{"formula": "orthorhombic HgS₃Se₂Zn₄(010)", "sg": "Imm2", "case": "7.9 Å film", "xc": "HSE06 hybrid DFT", "VBM depth below vacuum [eV]": 6.31}
{"formula": "SiSn", "sg": "Fmmm", "xc": "TM", "DOS within ~0.2 eV of EF [states/eV per atom]": 0.088}
{"formula": "trigonal O₁₅Sb₄Sr₅", "sg": "P3̄m1", "xc": "HSE06 hybrid DFT", "calculated E_gap [eV]": 1.22}
{"formula": "hexagonal C₂GeInTi₄", "sg": "P6̄m2", "xc": "DFT (PBEsol)", "DOS within ~0.4 eV of EF [states/eV per atom]": 0.397}
{"formula": "Ta3Ir", "sg": "Pm-3n", "case": "Mn substituting for Ta, 1 in 24", "xc": "mBEEF", "remark": "doubtful: it includes the strain energy of another functional's geometry", "substitution energy [eV]": 0.84}
{"formula": "tetragonal In₄SrY₃", "sg": "P4/mmm", "case": "neutral Sr on the Y site (site 3 of 3), 32-atom cell", "xc": "rev-vdW-DF2", "DOS within ~0.4 eV of EF [states/eV per atom]": 0.621}
{"formula": "trigonal CoO₆SeSr", "sg": "P312", "xc": "DFT (PBEsol)", "bulk modulus K [GPa]": 118}
{"formula": "trigonal strontium disilicide", "sg": "P3̄m1", "lab value": "SrSi2 (P4332): Debye temperature 380 K (polycrystal, from elastic constants, quoted from Hashimoto et al.)", "xc": "PET-MAD-S 1.6 (machine-learned potential)", "stiffness matrix element C44 [GPa]": 45.12, "νH": 0.257, "polycrystalline longitudinal elastic wave velocity vl [km s⁻¹]": 5.235, "S-wave velocity of the polycrystalline material [km s⁻¹]": 2.995, "Debye characteristic temperature from elastic data [K]": 346.1}
{"formula": "orthorhombic As₂Bi₅Ga₆In₂Sb", "sg": "Fmm2", "xc": "PET-OMAD-S (machine-learned potential)", "atomic volume [Å³ per atom]": 30.3}
{"formula": "T′-La2CuO4", "sg": "I4/mmm", "case": "Si substituting for O (6-fold site), 1 in 20", "xc": "r2SCAN meta-GGA", "remark": "doubtful: the cell's symmetry or starting geometry may have kept it from a lower structure", "substitution energy [eV]": 3.69}
{"formula": "monoclinic AlAs₂Ga₅P₄", "sg": "Cm", "xc": "r2SCAN meta-GGA", "atomic volume [Å³ per atom]": 21.1}
{"formula": "cubic CuIrPdTi(110)", "sg": "F4̄3m", "case": "4.3 Å film", "xc": "r2SCAN meta-GGA", "surface energy per unit area [J m⁻²]": 1.98}
{"formula": "cubic InRhZnZr(110)", "sg": "F4̄3m", "case": "4.6 Å film", "xc": "DFT (PBEsol)", "calculated E_gap [eV]": 0.00}
{"formula": "tetragonal tin monoarsenide", "sg": "I4mm", "xc": "r2SCAN+rVV10", "DOS within ~0.2 eV of EF [states/eV per atom]": 0.248, "average vF [10⁵ m/s]": 14.10}
{"formula": "trigonal Ag₅Au₄InSn₂", "sg": "P3m1", "xc": "WC", "DOS within ~0.4 eV of EF [states/eV per atom]": 0.299}
{"formula": "monoclinic AsB₇P₄Sb₂", "sg": "Cm", "case": "neutral B vacancy (site 3 of 7), 42-atom cell", "xc": "BLYP", "calculated largest spacing between adjacent energy levels near the Fermi level [eV]": 0.474, "calculated energy gap between occupied and unoccupied states [eV]": 0.000}